DFT results

Cd$_4$ZnS$_5$ (R3m) was studied in r²SCAN, where its average volume per atom equals 24.2 Å3/atom.
Tl$_2$Ga$_2$S$_3$Se (R3m) was studied in rev-vdW-DF2, where its average volume per atom equals 25.7 Å3/atom.
Within PBEsol, Au$_3$AgIn$_3$Sb$_2$ (C222$_1$) is found to have an average volume per atom of 23.5 Å3/atom.
When C14H14N4O6 (P-1) at ambient pressure is measured, the volume is 9.09 Å³/atom (100 K, diffraction). C$_{14}$H$_{14}$N$_4$O$_6$ (P$\bar{1}$) (at 3 GPa) was studied in PET-OMat-S+D3(BJ) (machine-learned potential), where its average volume per atom equals 7.9 Å3/atom.
FrAgSnCl$_2$F$_4$ (C2) (+1.6% biaxial strain in the (001) plane) was studied in r²SCAN, where its average volume per atom equals 26.0 Å3/atom.
Within PET-OMat-S+D3(BJ) (machine-learned potential), CS$_2$ (P4$_2$/mnm) (at 2 GPa) is found to have an average volume per atom of 22.2 Å3/atom.
In experiments on TiSe (P63/mmc) at ambient pressure, the volume is 17.06 Å³/atom (diffraction). NiAs-type TiSe (P6$_3$/mmc) (at 3 GPa) was studied in r²SCAN, where its average volume per atom equals 16.7 Å3/atom.
Within MACE-MPA-0 (machine-learned potential), LaScO2Se (Cmcm) (+1.2% uniaxial strain along [100]) is found to have an average volume per atom of 18.4 Å3/atom.
Zr$_2$WTi$_2$C$_5$ (R$\bar{3}$m) (R-3m order with 25% unlike pairs) was studied in PBEsol, where its average volume per atom equals 11.0 Å3/atom.
NaGaCr$_2$O$_8$ (C2/m) (+3.6% biaxial strain in the (100) plane) was studied in HSE06, where its average volume per atom equals 14.2 Å3/atom.
In the lab, Pt3Sn (Pm-3m) shows a volume of 16.00 Å³/atom (diffraction). Within PBEsol, L12 Pt$_3$Sn (Pm$\bar{3}$m) is found to have an average volume per atom of 16.1 Å3/atom.
Cd$_6$Co (R$\bar{3}$) was studied in HSE12s (remark: doubtful), where its average volume per atom equals 20.7 Å3/atom.
infinite-layer YNiO$_2$ (P4/mmm) was studied in r²SCAN (remark: doubtful), where its average volume per atom equals 11.5 Å3/atom.
Within PBEsol, Pd$_5$AuCu$_8$ (Amm2) (at 5 GPa) is found to have an average volume per atom of 12.6 Å3/atom.
Ti$_3$PbO (Pm$\bar{3}$m) was studied in r²SCAN, where its average volume per atom equals 15.4 Å3/atom.
ZnSnSb2 (I-42d) (+2.4% uniaxial strain along [110]) was studied in PET-MAD-S 1.6 (machine-learned potential), where its average volume per atom equals 31.8 Å3/atom.
Ga$_2$GeN (P6$_3$/mmc) was studied in r²SCAN, where its average volume per atom equals 13.9 Å3/atom.
Pb2SnSiP4 (I-4) was studied in r2SCAN+rVV10, where its average volume per atom equals 24.4 Å3/atom.
UPO (P4/nmm) was studied in BEEF-vdW, where its average volume per atom equals 15.2 Å3/atom.
Experimentally, unstrained Li3N (P6/mmm) has a volume of 11.36 Å³/atom (diffraction). Within r²SCAN, Li$_3$N (P6/mmm) (-2% biaxial strain in the (0001) plane) is found to have an average volume per atom of 10.5 Å3/atom.
Within MACE-MPA-0 (machine-learned potential), KLiNb$_2$S$_6$ (R3) (+1% biaxial strain in the (10-10) plane) is found to have an average volume per atom of 26.2 Å3/atom.
Within PBEsol, CrGeF$_4$ (C2/c) (remark: not the ground state) is found to have an average volume per atom of 13.9 Å3/atom.
Zn$_4$HgSeTe$_4$ (P1) (+1.6% biaxial strain in the (001) plane) was studied in HSE06, where its average volume per atom equals 29.4 Å3/atom.
infinite-layer SrCuO2 (P4/mmm) was studied in r2SCAN+rVV10, where its average volume per atom equals 13.1 Å3/atom.
V$_5$Pt (C2/m) was studied in OFR2, where its average volume per atom equals 13.3 Å3/atom.
Pt$_2$Ru$_2$GeSi$_3$ (Pm) was studied in LDA, where its average volume per atom equals 14.2 Å3/atom.
Experiment gives MnAlGe (P4/nmm) a volume of 15.15 Å³/atom (diffraction). Cu2Sb-type MnAlGe (P4/nmm) was studied in PBEsol, where its average volume per atom equals 14.4 Å3/atom.
Within r²SCAN, Ti$_5$Si (P$\bar{6}$2m) (at 5 GPa) is found to have an average volume per atom of 15.6 Å3/atom.
Experiment gives unstrained HgO (Pnma) a volume of 16.07 Å³/atom (diffraction). Within r2SCAN+D3(BJ), orthorhombic HgO (-1.6% uniaxial strain along [010]) is found to have an average volume per atom of 16.1 Å3/atom.
Ga$_6$AlN$_2$As$_5$ (Cm) (-2.4% uniaxial strain along [010]) was studied in HSE06, where its average volume per atom equals 18.6 Å3/atom.
Within PBEsol, Ni$_2$GeO$_4$ (Fd$\bar{3}$m) is found to have an average volume per atom of 9.8 Å3/atom.
Within PBEsol, Mn$_3$CuAl$_4$ (Pmmm) (-1.2% biaxial strain in the (001) plane) is found to have an average volume per atom of 12.2 Å3/atom.